First-principles data

spinel MgGa2O4 (Fd-3m) / DFT (PBEsol) (remark: without LO-TO splitting) / maximum zone-center phonon frequency (no LO-TO splitting) 679 cm-1; vs experiment: MgGa2O4 (alloy, Fd-3m): highest zone-centre phonon = 744 cm⁻¹ (Raman)
As1 Bi1 Ga2 (P-4m2, #115), -0.75% equibiaxial strain in (110) / DFT (PBE) (remark: without LO-TO splitting) / maximum zone-center phonon frequency (no LO-TO splitting) 202 cm-1
NbMo3Se8 (niobium molybdenum selenide) (Pmm2, #25) / GFN1-xTB (tight binding) (remark: doubtful: it relaxed to a cell whose proportions differ from the given one's by over 8%; without LO-TO splitting) / maximum zone-center phonon frequency (no LO-TO splitting) 290 cm-1
AgCuO (silver copper oxide) (Cmme, #67), 5 GPa / DFT (PBEsol) (remark: without LO-TO splitting) / maximum zone-center phonon frequency (no LO-TO splitting) 666 cm-1
ZrSi (Cmmm) / DFT (PBEsol) (remark: without LO-TO splitting) / maximum zone-center phonon frequency (no LO-TO splitting) 330 cm-1
rock-salt NbC, -0.8% equibiaxial strain in (001) / DFT (PBEsol) (remark: without LO-TO splitting) / maximum zone-center phonon frequency (no LO-TO splitting) 570 cm-1; vs experiment: unstrained NbC (Fm-3m): zone-centre TO phonon = 17 THz (zone-centre optical mode, TO and LO not distinguished)
ordered AlP0.25As0.75 (Pmm2, #25) / PET-MAD-S 1.6+D3(BJ) (machine-learned potential) (remark: without LO-TO splitting) / maximum zone-center phonon frequency (no LO-TO splitting) 420 cm-1
L21 LaCu2In, -4.5% axial strain in the [111] direction / DFT-LDA (remark: without LO-TO splitting) / maximum zone-center phonon frequency (no LO-TO splitting) 169 cm-1
TiSi (titanium silicide) (Fm-3m, #225) / MACE-MPA-0 (machine-learned potential) (remark: without LO-TO splitting) / maximum zone-center phonon frequency (no LO-TO splitting) 357 cm-1
BaZrO3 (barium zirconium oxide) (I4/mcm, #140) / DFT (PBEsol) (remark: without LO-TO splitting) / maximum zone-center phonon frequency (no LO-TO splitting) 790 cm-1; vs experiment: BaZrO3 (cubic perovskite, Pm-3m): highest zone-centre phonon = 516 cm⁻¹ (single crystal, infrared reflectivity with Kramers-Kronig analysis)
FeRu3Zn2Pb2 (I4mm) / MACE-MPA-0 (machine-learned potential) (remark: without LO-TO splitting) / maximum zone-center phonon frequency (no LO-TO splitting) 190 cm-1
Al2 As1 B2 N2 P1 (P-6m2, #187) / MACE-MPA-0+D3(BJ) (machine-learned potential) (remark: doubtful: it relaxed to a cell whose proportions differ from the given one's by over 8%; without LO-TO splitting) / maximum zone-center phonon frequency (no LO-TO splitting) 838 cm-1